Computed values

Compound & Space group & System & Theory & Remark & Highest Γ-point phonon frequency [cm^-1] & lab value \\
\hline
Hg2Zn2TeSe3 & Fmm2 & on the lattice of Cd2Zn2TeSe3 & PET-OMat-S (machine-learned potential) & without LO-TO splitting & 194 & - \\
2H-WSe$_2$ & - & +3.6% equibiaxial strain in (0001) & LDA & without LO-TO splitting & 299 & unstrained WSe2 (P63/mmc): highest zone-centre phonon = 310 cm⁻¹ (resonant Raman scattering) \\
Ni$_2$PtPd & Pmmm & - & MACE-MPA-0 (machine-learned potential) & without LO-TO splitting & 220 & - \\
CaF2-type CoSi$_2$ & - & - & PBEsol & without LO-TO splitting & 344 & - \\